At the r2SCAN+rVV10 level, Ga2PbTe (I-42d) shows a net spin moment of 0.0 μB per atom.
According to r2SCAN meta-GGA, MgIrO4 (P21/c, monoclinic) has a net spin moment of 0.0 μB per atom.
According to r2SCAN+rVV10, BaSrMgP2 (Cmc21, orthorhombic) has a net spin moment of 0.0 μB per atom.
At the HSE06 hybrid DFT level, Hf2AgN (Cmcm) shows a net spin moment of 0.0 μB per atom.
At the r2SCAN+rVV10 level, Li5AsSe4Br2 (Amm2, orthorhombic) shows a net spin moment of 0.0 μB per atom.
According to r2SCAN+D4, PtTe2 (P-3m1) has a net spin moment of 0.0 μB per atom.
At the r2SCAN+U level, Mn3Cr(PO4)4 (P-1) shows a net spin moment of 0.6 μB per atom.
According to r2SCAN meta-GGA, AgCuZnGeTe4 (I-4, tetragonal) has a net spin moment of 0.0 μB per atom.
According to r2SCAN meta-GGA, D03 Fe3Ge has a net spin moment of 1.8 μB per atom. As measured, Fe3Ge (Fm-3m) has a saturation moment per atom of 1.323 μB (saturation magnetisation).
At the r2SCAN meta-GGA level, YAuO2 (P63/mmc, hexagonal) shows a net spin moment of 0.0 μB per atom.
According to r2SCAN meta-GGA, HfRhGe (P-62m, hexagonal) has a net spin moment of 0.0 μB per atom.
According to HSE06 hybrid DFT, orthorhombic calcium zirconium oxide has a net spin moment of 0.0 μB per atom.
According to r2SCAN+rVV10, SnGeSe2 (Pmc21, orthorhombic) has a net spin moment of 0.0 μB per atom.
According to r2SCAN+rVV10, Sc2PdS (Cmcm, orthorhombic) has a net spin moment of 0.0 μB per atom.
According to r2SCAN meta-GGA, Mg3TeSe2 (Cmc21, orthorhombic) has a net spin moment of 0.0 μB per atom.
According to r2SCAN meta-GGA, AgAu7 (Fm-3m, cubic) has a net spin moment of 0.0 μB per atom.
At the r2SCAN+rVV10 level, KNbS2 (P63/mmc, hexagonal) shows a net spin moment of 0.0 μB per atom.
According to r2SCAN meta-GGA, Nb2CP (P63/mmc) has a net spin moment of 0.0 μB per atom.
According to r2SCAN meta-GGA, B1 holmium mononitride (remark: 4f moments left out) has a net spin moment of 0.0 μB per atom. Experimentally, HoN (Fm-3m) has a saturation moment per atom of 4.6 μB (0 K).
According to r2SCAN meta-GGA, Sr3Co(CN)3 (P63/m) has a net spin moment of 0.0 μB per atom.
According to r2SCAN+rVV10, Cs6HfS4 (P63mc, hexagonal) has a net spin moment of 0.0 μB per atom.
According to r2SCAN0, Ba2Ge3O8 (P21/c, monoclinic) has a net spin moment of 0.0 μB per atom.
At the r2SCAN+D4 level, La4Rh2Br3 (R-3m) shows a net spin moment of 0.0 μB per atom.
According to r2SCAN meta-GGA, Y2AgZn16 (R3m, rhombohedral) has a net spin moment of 0.0 μB per atom.